La2Zr2O7 pyrochlore was studied in HSE06+BSE (remark: doubtful), where its binding energy of the lowest direct exciton equals 0.580 eV and its refractive index at 589 nm with excitons equals 2.086.

Within HSE06+BSE, orthorhombic ordered Cs0.25K0.75Cl (Cmmm, No. 65) (+4.5% biaxial strain in (010), no Poisson relaxation) is found to have a binding energy of the lowest direct exciton of 1.228 eV, an energy of the lowest bright exciton of 4.707 eV and a refractive index at 589 nm with excitons of 1.676.

Within HSE06+BSE, hexagonal ordered Ba0.5Ca0.5Se (P63/mmc, No. 194) is found to have a binding energy of the lowest direct exciton of 0.432 eV and a refractive index at 589 nm with excitons of 2.591.

cubic AlNbO4 (F-43m, No. 216) was studied in HSE06+BSE, where its binding energy of the lowest direct exciton equals 2.881 eV, its energy of the lowest bright exciton equals 4.161 eV and its refractive index at 589 nm with excitons equals 1.615.

hexagonal TiSiO4 (P63mc, No. 186) was studied in HSE06+BSE, where its binding energy of the lowest direct exciton equals 2.087 eV, its energy of the lowest bright exciton equals 4.111 eV and its refractive index at 589 nm with excitons equals 1.675.

Within HSE06+BSE, rhombohedral CaB2HfO6 (R-3c, No. 167) ((0001) biaxial strain, ε = -3.6%) is found to have a binding energy of the lowest direct exciton of 1.183 eV, an energy of the lowest bright exciton of 5.702 eV and a refractive index at 589 nm with excitons of 1.832.

rhombohedral H3OI (R3m, No. 160) was studied in HSE06+BSE, where its binding energy of the lowest direct exciton equals 0.584 eV, its energy of the lowest bright exciton equals 4.388 eV and its refractive index at 589 nm with excitons equals 1.910.

Within HSE06+BSE, monoclinic CuAgB2O4 (C2, No. 5) is found to have a binding energy of the lowest direct exciton of 1.050 eV and an energy of the lowest bright exciton of 2.495 eV.

monoclinic Ba2LaTaO6 (C2/m, No. 12) was studied in HSE06+BSE (remark: doubtful), where its binding energy of the lowest direct exciton equals 0.607 eV and its refractive index at 589 nm with excitons equals 2.187.

Within HSE06+BSE, rhombohedral Rb3LuCl6 (R-3, No. 148) (remark: doubtful) is found to have a binding energy of the lowest direct exciton of 1.957 eV, an energy of the lowest bright exciton of 4.655 eV and a refractive index at 589 nm with excitons of 1.735.

When unstrained SeO2 (P42/mbc) is measured, the refractive index is 1.76 (at 589 nm). β-SeO2 (Pmc21) (+1.6% biaxial strain in the (001) plane) was studied in G0W0+BSE, where its binding energy of the lowest direct exciton equals 0.969 eV, its energy of the lowest bright exciton equals 4.769 eV and its refractive index at 589 nm with excitons equals 2.102.

Within HSE06+BSE, GeTiO4 (C2221) is found to have a binding energy of the lowest direct exciton of 2.229 eV, an energy of the lowest bright exciton of 4.376 eV and a refractive index at 589 nm with excitons of 1.745.

When CaF2 (Fm-3m) is measured, the exciton binding energy is 1 eV (single crystal, from exciton peak to conduction band bottom, spectra accuracy about 0.6 eV, X-ray emission/quantum yield spectra). Within HSE06+BSE, CaF2 (Pnma) (remark: doubtful: differences from other cells or methods may come from unequal k-meshes, smearings or other settings) is found to have a binding energy of the lowest direct exciton of 1.545 eV and an energy of the lowest bright exciton of 8.314 eV.

When MgSO4 (phase not stated) is measured, the refractive index is 1.56 (293 K). Within HSE06+BSE, tetragonal MgSO4 (I-4, No. 82) is found to have a binding energy of the lowest direct exciton of 2.021 eV and a refractive index at 589 nm with excitons of 1.495.

orthorhombic Sr2CaF6 (Immm, No. 71) was studied in HSE06+BSE, where its binding energy of the lowest direct exciton equals 1.364 eV, its energy of the lowest bright exciton equals 7.798 eV and its refractive index at 589 nm with excitons equals 1.551.

Li2SnO3 (Cmmm) (+2.4% uniaxial strain along [100]) was studied in HSE06+BSE, where its binding energy of the lowest direct exciton equals 0.508 eV, its energy of the lowest bright exciton equals 3.828 eV and its refractive index at 589 nm with excitons equals 1.914.

cubic AgBC4N4 (P-43m, No. 215) was studied in HSE06+BSE, where its binding energy of the lowest direct exciton equals 1.861 eV, its energy of the lowest bright exciton equals 4.325 eV and its refractive index at 589 nm with excitons equals 1.679.

Within HSE06+BSE, wolframite InNbO4 is found to have a binding energy of the lowest direct exciton of 0.540 eV, an energy of the lowest bright exciton of 4.463 eV and a refractive index at 589 nm with excitons of 2.316.

Experimentally, TiO2 (phase not stated) has a refractive index of 2.7 (at 632 nm, 298 K). Experimentally, TiO2 (rutile, P42/mnm) has an exciton binding energy of 6 meV, or 0.006 eV. TiO2 (C2/m) was studied in HSE06+BSE, where its binding energy of the lowest direct exciton equals 0.529 eV, its energy of the lowest bright exciton equals 3.707 eV and its refractive index at 589 nm with excitons equals 2.513.

Within G0W0+BSE, beta-KrF2 is found to have a binding energy of the lowest direct exciton of 4.362 eV and a refractive index at 589 nm with excitons of 1.600.

orthorhombic CsBi2F7 (Cmmm, No. 65) (ε_[001] = +0.75%, uniaxial) was studied in HSE06+BSE, where its binding energy of the lowest direct exciton equals 0.980 eV, its energy of the lowest bright exciton equals 3.858 eV and its refractive index at 589 nm with excitons equals 1.894.

Within HSE06+BSE, rhombohedral Y6WO12 (R-3, No. 148) is found to have a binding energy of the lowest direct exciton of 1.069 eV, an energy of the lowest bright exciton of 4.077 eV and a refractive index at 589 nm with excitons of 2.163.

In experiments on unstrained BaWO4 (tetragonal, I41/a), the refractive index is 1.84 (at 1064 nm). tetragonal BaWO4 ((001) biaxial strain, ε = -3%) was studied in G0W0+BSE, where its binding energy of the lowest direct exciton equals 2.046 eV, its energy of the lowest bright exciton equals 5.881 eV and its refractive index at 589 nm with excitons equals 1.858.

As measured, unstrained BN (3-coordinated, P63/mmc) has a refractive index of 1.952 (at 589 nm, mean over crystal directions). As measured, unstrained BN (hBN, P63/mmc) has an exciton binding energy of 149 meV (single crystal, optical absorption and cathodoluminescence). hexagonal BN ((0001) biaxial strain, ε = -2.4%) was studied in HSE06+BSE, where its binding energy of the lowest direct exciton equals 0.823 eV, its energy of the lowest bright exciton equals 5.391 eV and its refractive index at 589 nm with excitons equals 2.157.

When LiCl (Fm-3m) is measured, the refractive index is 1.662 (at 589.3 nm, immersion method). Within HSE06+BSE, LiCl (P63mc) is found to have a binding energy of the lowest direct exciton of 1.075 eV, an energy of the lowest bright exciton of 6.272 eV and a refractive index at 589 nm with excitons of 1.734.

MgTeO4 (I-4) (on the lattice of MgSeO4) was studied in HSE06+BSE, where its binding energy of the lowest direct exciton equals 2.691 eV and its energy of the lowest bright exciton equals 3.327 eV.

As measured, unstrained ZrO2 (phase not stated) has a refractive index of 2.19 (average index). Within HSE06+BSE, rutile-type ZrO2 ((001) biaxial strain, ε = +1%) is found to have a binding energy of the lowest direct exciton of 0.411 eV and a refractive index at 589 nm with excitons of 2.268.

When unstrained Mg2TiO4 (cubic, Fd-3m) is measured, the refractive index is 1.959 (at 589 nm). trigonal Mg2TiO4 (P-3m1, No. 164) (+3% shear, axes [1-100] and [0001]) was studied in HSE06+BSE, where its binding energy of the lowest direct exciton equals 1.926 eV, its energy of the lowest bright exciton equals 4.450 eV and its refractive index at 589 nm with excitons equals 1.918.

tetragonal HfZrSiGeO8 (I-4m2, No. 119) was studied in HSE06+BSE, where its binding energy of the lowest direct exciton equals 0.664 eV, its energy of the lowest bright exciton equals 6.078 eV and its refractive index at 589 nm with excitons equals 2.087.

Within HSE06+BSE, monoclinic NaLi2N9 (C2/m, No. 12) is found to have a binding energy of the lowest direct exciton of 3.072 eV.

As measured, AlPO4 (berlinite, P3121) has a refractive index of 1.524 (at 589 nm). low-cristobalite AlPO4 (C2221, No. 20) was studied in HSE06+BSE, where its binding energy of the lowest direct exciton equals 1.402 eV and its refractive index at 589 nm with excitons equals 1.506.

rhombohedral Zn2HfTiO6 (R3, No. 146) was studied in HSE06+BSE, where its binding energy of the lowest direct exciton equals 0.917 eV, its energy of the lowest bright exciton equals 4.247 eV and its refractive index at 589 nm with excitons equals 2.224.